{"formula": "intermetallic V2PdGa", "sg": "P4/mmm, No. 123", "xc": "r²SCAN+SOC", "mean atomic volume [Å³/atom]": 13.8}
{"formula": "intermetallic Mn2AlPb", "sg": "I4mm, No. 107", "xc": "PET-OMat-S (machine-learned potential)", "minimum optical phonon frequency ω_min at the Γ point (imaginary modes negative) [cm-1]": 51.59}
{"formula": "intermetallic Mg4Co", "sg": "I4/m, No. 87", "xc": "WC", "remark": "without LO-TO splitting", "highest-frequency Γ mode without LO–TO splitting [cm-1]": 311}
{"formula": "SrP", "sg": "C2/m", "xc": "SOGGA", "mean atomic volume [Å³/atom]": 29.7, "lab value": "SrP (P-62m): volume 28.14 Å³/atom (diffraction)"}